First-principles data

[r²SCAN] tetragonal Al1 Sc2 Zr1 [P4/mmm]: cell volume per atom = 21.7 Å^3/atom
[PBEsol] orthorhombic B4 Nb1 [Immm]: N(E) within ~0.2 eV of E_F = 0.284 states/eV per atom, shear modulus (VRH average) = 202.4 GPa, Hill-averaged Young's modulus = 480.4 GPa, VRH Poisson's ratio = 0.187, polycrystalline longitudinal elastic wave velocity v_l = 10.21 km s⁻¹, polycrystalline transverse sound velocity = 6.335 km s⁻¹
[PET-OMat-S (machine-learned potential)] tetragonal ordered BaLaIn₀.₅Ga₁.₅Al₂ [I4mm]: minimum optical phonon frequency ω_min at the Γ point (imaginary modes negative) = 50.70 cm^-1
[GLLB-SC] tetragonal ordered MgSi₀.₅Ge₀.₅As₂ [I-4]: directionally averaged hole effective mass (harmonic mean) = 0.276 m_e
[optB88-vdW] TiPdGe [P-62m]: enthalpy of formation = -0.63 eV per atom
[SCAN] monoclinic Li1 P1 S1 [P2₁/m] (remark: doubtful: the gap is so narrow that the bands may be crossed or inverted): calculated band gap = 0.12 eV
[HSE06] Cd2SiSeS3 [P1] (remark: doubtful): directionally averaged hole effective mass (harmonic mean) = 0.751 m_e
[HSE06] monoclinic As1 Cl1 I2 Mg1 Zn2 [Pm]: minimum optical phonon frequency ω_min at the Γ point (imaginary modes negative) = 31.71 cm^-1
[TPSSh] monoclinic In1 N6 Sc2 Y3 [C2/m], +1.2% uniaxial strain along [010]: calculated minimum direct band gap = 1.359 eV
[MACE-MPA-0 (machine-learned potential)] monoclinic Cl5 F3 Pt2 [Cm]: minimum optical phonon frequency ω_min at the Γ point (imaginary modes negative) = 47.82 cm^-1
[MACE-MPA-0 (machine-learned potential)] TiCo2Al2 [I4/mmm] (remark: doubtful: it relaxed to a cell whose proportions differ from the given one's by over 8%): elastic stiffness constant C44 = 139.3 GPa, VRH Poisson's ratio = 0.309, polycrystalline longitudinal elastic wave velocity v_l = 6.866 km s⁻¹, polycrystalline transverse sound velocity = 3.607 km s⁻¹, Debye temperature from elastic constants = 504.6 K
[HSE06] cubic Ag3 Hf1 Na1 Se4 [P-43m]: calculated band gap = 2.13 eV
[r²SCAN] tetragonal Ag1 Ca1 O4 Sb1 [I-4] (remark: doubtful: two programs disagree under PBEsol): c = 8.149 Å
[r²SCAN] monoclinic K2 S1 Se3 Sn1 Th1 [Pm]: CBM effective mass = 0.94 m_e
[optB88-vdW] monoclinic F3 W1 [C2/m], +2.4% biaxial strain in the (001) plane, other dimensions held: calculated minimum direct band gap = 0.595 eV
[r²SCAN] AgBSe2 [Cc], at 8 GPa: cell volume per atom = 17.1 Å^3/atom
[PBEsol] tetragonal Si1 Zr2 [I4/mcm], +0.8% biaxial strain in the (001) plane: minimum optical phonon frequency ω_min at the Γ point (imaginary modes negative) = 146.0 cm^-1
[HSE06] monoclinic ordered Rb₀.₂Cs₀.₈F [C2/m]: calculated band gap = 7.20 eV
[LDA] V6PtCd [Pm-3]: enthalpy of formation = -0.10 eV per atom
[HSE06] rhombohedral ordered In₀.₂₅Ga₀.₇₅P₀.₅As₀.₅ [R3m]: lattice constant a = 4.010 Å, c = 39.56 Å, ρ = 4.845 g/cc, average nearest-neighbor distance = 2.435 Å, distance from phosphorus to the closest atom in its first coordination shell = 2.370 Å, longest P–neighbour distance in the first coordination sphere = 2.549 Å
[r²SCAN] tetragonal ordered Ga₀.₅Al₀.₅Sb [P-4m2]: elastic stiffness constant C33 = 85.49 GPa, elastic stiffness constant C44 = 42.22 GPa, VRH Poisson's ratio = 0.247, estimated Vickers hardness (empirical correlation) = 5.051 GPa, polycrystalline longitudinal elastic wave velocity v_l = 4.537 km s⁻¹, polycrystalline transverse sound velocity = 2.631 km s⁻¹ [experimental value: Ga0.5Al0.5Sb (alloy, F-43m): Knoop hardness 335 kgf/mm², or 3.29 GPa (polycrystal)]
[r²SCAN+D3(BJ)] orthorhombic C1 S2 [Cmce], at 6 GPa: cell volume per atom = 18.7 Å^3/atom
[MACE-MPA-0 (machine-learned potential)] wolframite-type GaTaO₄ [P2/c]: enthalpy of formation = -2.60 eV per atom
[SevenNet-0 (machine-learned potential)] BaHfSb2 [R-3m]: minimum optical phonon frequency ω_min at the Γ point (imaginary modes negative) = 63.06 cm^-1
[r²SCAN] orthorhombic Ca2 S1 Se2 Sr1 [Immm], -1.2% biaxial strain in the (001) plane: longest S–neighbour distance in the first coordination sphere = 2.951 Å, ε_⊥ (normal to the (001) plane) = 0.751 %
[r²SCAN] In3GaAsBi3 [R3m] (remark: doubtful; metallic, and in good metals electrons carry most of the heat; the lattice part leaves out scattering by electrons, so may be too high): lattice thermal conductivity parallel to c (300 K) = 3.151 W/m-K
[PBEsol+DMFT] VRuPtAu [Pmmm], +3% biaxial strain in the (100) plane: largest lasting magnetic moment of any d shell in the paramagnetic regime = 0.713 Bohr magnetons, largest instantaneous d-shell magnetic moment = 1.997 Bohr magnetons, quasiparticle mass renormalization = 1.509
[HSE06] trigonal Al1 As2 Ga5 P4 [P3m1], +2% uniaxial strain along [11-20]: minimum optical phonon frequency ω_min at the Γ point (imaginary modes negative) = 44.98 cm^-1
[r²SCAN] tetragonal Cu1 Ge1 Ti2 [P4/mmm]: cell volume per atom = 14.7 Å^3/atom
[PET-OMat-S (machine-learned potential)] Ti3Mo2Pt [P4/mmm]: minimum optical phonon frequency ω_min at the Γ point (imaginary modes negative) = 59.76 cm^-1
[r²SCAN] tetragonal Hf1 O4 Si1 [P4/nbm] (remark: without LO-TO splitting): highest optical phonon frequency at Γ = 920 cm^-1 [experimental value: Hf1 O4 Si1 (I41/amd): highest zone-centre phonon 1018 cm⁻¹ (Raman spectroscopy)]
[rev-vdW-DF2] hexagonal As1 C1 Zr2 [P6₃/mmc]: calculated band gap = 0.00 eV